Calculated properties

Formula; Symmetry; Case; Method; Result; lab value
FeGe2; P42/mnm; -; PBEsol+DMFT; "maximum dynamically screened moment of a d shell in the paramagnetic state 0.099 Bohr magnetons; instantaneous d-shell moment (maximum over sites) 1.638 Bohr magnetons; mass enhancement factor 1.259"; -
CoNi4Si10; C2/m; -; PET-OMat-S (machine-learned potential); ΔEf -0.39 eV per atom; -
Co9ZnGa2; P4/mmm; -; CHGNet 0.3.0 (machine-learned potential); cell volume per atom 11.4 Å^3/atom; -
B19 TiPt; -; biaxially strained by -1% in the (100) plane; PET-MAD-S 1.6 (machine-learned potential); cell volume per atom 15.2 Å^3/atom; unstrained TiPt (Pm-3m): volume 16.26 Å³/atom (diffraction)